{"compound": "ZrVN2", "space_group": "R-3m, #166", "method": "PET-OMAD-S (machine-learned potential)", "lowest zone-centre optic mode frequency (negative when imaginary) [cm-1]": 84.51}
{"compound": "1H-CaAlSi", "space_group": "P-6m2", "system": "+1% biaxial strain in the (0001) plane", "method": "MACE-MPA-0 (machine-learned potential)", "lowest zone-centre optic mode frequency (negative when imaginary) [cm-1]": 90.23}
{"compound": "Bi2FeAlO6", "space_group": "R3, #146", "system": "uniaxially strained by +3% along [0001]", "method": "PBE0", "computed band gap [eV]": 3.94}
{"compound": "RhCo", "space_group": "R-3m, #166", "method": "LAK", "net spin moment [μ_B/atom]": 1.53}
{"compound": "HfZr", "space_group": "P-6m2, #187", "method": "DFT (PBE)", "remark": "doubtful: it includes the strain energy of another functional's geometry", "ΔHf [eV/atom]": 0.01}
{"compound": "TiTaGeSi3", "space_group": "C222, #21", "system": "-4.5% (010) biaxial strain", "method": "r2SCAN meta-GGA", "mean atomic volume [Å3/atom]": 13.7}
{"compound": "HfTiW2Si4", "space_group": "Pm", "method": "r2SCAN meta-GGA", "ΔHf [eV/atom]": -0.34}
{"compound": "W3MoSe4Te3S", "space_group": "Pm", "method": "DFT-LDA", "remark": "doubtful", "CBM effective mass [m0]": 0.44}
{"compound": "CoAgAl", "space_group": "P3m1, #156", "system": "+1.6% (0001) biaxial strain", "method": "CHGNet 0.3.0 (machine-learned potential)", "mean atomic volume [Å3/atom]": 14.8}
{"compound": "TaV2MoO6", "space_group": "R3, #146", "system": "uniaxially strained by +1% along [0001]", "method": "DFT (PBE)", "mean lateral strain ε_lat [%]": -0.438}
{"compound": "GeSiC2", "space_group": "P-4m2, #115", "method": "PBE+D3", "computed band gap [eV]": 1.51}
{"compound": "zinc-blende germanium carbide", "space_group": "F-43m, #216", "system": "-2.25% biaxial strain in (110), no Poisson relaxation", "method": "WC", "reciprocal of the direction-averaged inverse hole effective mass [m0]": 0.351, "strain energy [meV per atom]": 18.00, "average in-plane normal stress (+ tensile, − compressive) [GPa]": -11.37}
{"compound": "Sr3Mn2O8", "space_group": "R-3m, #166", "system": "keeping the Ba3Mn2O8 lattice", "method": "PBEsol+U", "computed band gap [eV]": 1.64}
{"compound": "CsCl-type TmCd", "space_group": "Pm-3m, #221", "method": "PET-OMat-S (machine-learned potential)", "remark": "without LO-TO splitting", "ω_max(Γ) [cm-1]": 105}
{"compound": "TaNb3Se8", "space_group": "P2/m, #10", "system": "+1.5% (100) biaxial strain", "method": "GFN1-xTB (tight binding)", "DOS near EF (about ±0.4 eV) [states/eV per atom]": 1.274, "strain energy [meV per atom]": 3.545, "average in-plane normal stress (+ tensile, − compressive) [GPa]": 1.772}
{"compound": "Cd3Se2Te", "space_group": "P3m1, #156", "method": "DFT (PBEsol)", "ΔHf [eV/atom]": -0.48}
{"compound": "CdSnZnO3", "space_group": "P4mm", "method": "DFT-LDA", "mean atomic volume [Å3/atom]": 14.1}
{"compound": "SnAs2S2Te2", "space_group": "I-4m2, #119", "method": "DFT (PBE)", "density ρ [g/cm³]": 5.400, "mean NN distance [Å]": 2.730, "unit-cell edge length a [Å]": 5.837, "cell parameter along the c axis [Å]": 10.61, "avg. NN distance at the As site (6 neighbors) [Å]": 2.858}
{"compound": "ScInN2", "space_group": "Pna21", "method": "DFT (PBE)", "computed direct gap Eg,dir [eV]": 2.141}
{"compound": "fluorite zirconium oxide", "method": "DFT-LDA", "mean atomic volume [Å3/atom]": 10.6, "lab value": "volume 11.34 Å³/atom (diffraction)"}
{"compound": "SnZr3O8", "space_group": "Amm2, #38", "method": "DFT (PBEsol)", "density ρ [g/cm³]": 6.407, "mean NN distance [Å]": 2.053, "unit-cell edge length a [Å]": 3.568, "lattice constant b [Å]": 7.206, "cell parameter along the c axis [Å]": 10.49, "avg. NN distance at the Sn site (8 neighbors) [Å]": 2.237}
{"compound": "HfMoP2", "space_group": "Imm2, #44", "system": "uniaxially strained by -1.2% along [100]", "method": "DFT (PBE)", "density of states at the Fermi energy [states/eV per atom]": 0.161, "⟨vF⟩ [10⁵ m/s]": 3.174, "strain energy [meV per atom]": 1.703, "tension-positive uniaxial stress [GPa]": -2.644}
{"compound": "Cd2SSe", "space_group": "P-6m2, #187", "method": "PBEsol+D3", "remark": "without LO-TO splitting", "ω_max(Γ) [cm-1]": 223}
{"compound": "LiPdSi2", "space_group": "Cmcm", "method": "DFT (PBE)", "DOS near EF (about ±0.2 eV) [states/eV per atom]": 0.417}
{"compound": "double perovskite BYNO", "system": "+1.5% (110) biaxial strain", "method": "GW (G0W0 from PBE)", "computed band gap [eV]": 4.23, "lab value": "unstrained Ba2YNbO6 (Fm-3m): band gap 3.8 eV (powder, diffuse reflectance)"}
{"compound": "face-centered cubic platinum", "method": "DFT (PBEsol)", "bulk modulus [GPa]": 291, "lab value": "bulk modulus 282.7 GPa (298 K)"}
{"compound": "Ti6AlN7", "space_group": "C2/m, #12", "method": "GFN1-xTB (tight binding)", "mean atomic volume [Å3/atom]": 8.6}
{"compound": "LaMgSi", "space_group": "I4_1md, #109", "method": "MACE-MPA-0 (machine-learned potential)", "elastic stiffness constant C44 [GPa]": 31.87, "Poisson's ratio (Voigt–Reuss–Hill average)": 0.267, "longitudinal wave speed cL in a polycrystal [km/s]": 4.943, "transverse sound velocity vt of the polycrystalline aggregate [km/s]": 2.789, "Debye temperature ΘD from the average sound velocity [K]": 314.1}
{"compound": "GaBS2", "space_group": "P-6m2, #187", "system": "+2.4% (0001) biaxial strain", "method": "rev-vdW-DF2", "strain perpendicular to the (0001) plane [%]": -0.797}
{"compound": "SnSi3C2Ge2", "space_group": "Cm, #8", "method": "DFT-LDA", "ΔHf [eV/atom]": 0.30}
{"compound": "MgLaScO4", "space_group": "I4mm", "method": "DFT (PBEsol)", "ΔHf [eV/atom]": -3.07}
{"compound": "Li3TaSe2Te2", "space_group": "Cmm2, #35", "method": "DFT (PBEsol)", "mean atomic volume [Å3/atom]": 32.1}